formula	symmetry	theory	atomic volume [Å³/atom]	expt.
orthorhombic Ba2BiInSe5	Cmc21	r2SCAN	31.1	volume 30.29 Å³/atom (293 K, diffraction)
FeB-type titanium monosilicide	-	B3LYP	15.0	-
Zr2InC MAX phase	-	r2SCAN+D3	18.1	-
hcp Mg	P63/mmc	r2SCAN, at 300 K with vibrations	23.1	volume 23.24 Å³/atom (diffraction)
monoclinic disodium octaborate	P21/c	PBE	11.3	volume 10.47 Å³/atom (diffraction)
hcp lutetium	-	revPBE+D3	27.8	volume 29.50 Å³/atom (diffraction)
PrAs	Fm-3m	B3LYP	29.3	volume 26.96 Å³/atom (diffraction)
α-BaZn2As2	-	HSEsol	22.6	volume 23.19 Å³/atom (diffraction)